* strontium indate (Ama2), -0.75% biaxial strain in the (001) plane: mBJ calculated band gap 3.2 eV [measured: unstrained SrIn2O4 (tunnel structure, Pnma): band gap 3.6 eV]
* wurtzite beryllium selenide: mTASK harmonic mean of the directional hole effective masses 0.491 m_e
* Cu4P3Te4 (P-1): PBEsol (remark: doubtful: the gap is so narrow that the bands may be inverted) effective mass of electrons 0.38 m_e
* FeNi5 (P-62m), on the lattice of PdNi5: r2SCAN magnetic moment 1.1 Bohr magnetons per atom
* Sn3Cd3Se5Te (P3m1): PBEsol ΔH_f -0.4 eV/atom
* Li2NbVS4 (P-6m2), on the lattice of Li2NbVSe4: r2SCAN G_VRH 36.52 GPa, VRH Young's modulus 85.25 GPa, elastic stiffness constant C11 126.5 GPa, elastic stiffness constant C12 24.28 GPa, elastic stiffness constant C13 2.83 GPa, elastic stiffness constant C33 84.46 GPa
* layered lithium chromium oxide (R-3m), +0.8% uniaxial strain along [0001]: PBEsol (remark: not the ground state; without LO-TO splitting) highest Γ-point phonon frequency 563 cm-1 [measured: unstrained LiCrO2 (R-3m): highest zone-centre phonon 589 cm⁻¹ (powder, Raman scattering at ambient conditions)]
* MnFe3Pd3Ni (Pmm2), at 4 GPa: r2SCAN electronic density of states near the Fermi level (within about 0.2 eV) 0.587 states/eV per atom, spin polarization near E_F -54.74 %, largest local spin magnetic moment μ_spin 3.857 Bohr magnetons
* ordered Ga0.5Al0.5Se (P-6m2), -3% biaxial strain in the (0001) plane: r2SCAN+rVV10 threshold energy for strong absorption (10 per micrometer) 3.087 eV, reflectance (589 nm) 24.03 %, real refractive index (589 nm) 2.923, imaginary part of the refractive index at 589 nm 0.000, real refractive index (193 nm) 2.051, imaginary part of the refractive index at 193 nm 2.209
* K2MnGeF6 (R-3): PET-OMat-S (machine-learned potential) minimum optical phonon frequency ω_min at the Γ point (imaginary modes negative) -29.27 cm-1
* CrMnSe4 (C2/m): PBEsol+DMFT largest persistent d-electron local moment in the paramagnet 3.074 Bohr magnetons, maximum equal-time d-shell moment 3.322 Bohr magnetons
* Al3B3N4As2 (P3m1), -1.5% biaxial strain in the (0001) plane: rev-vdW-DF2 atomic volume 11 Å^3/atom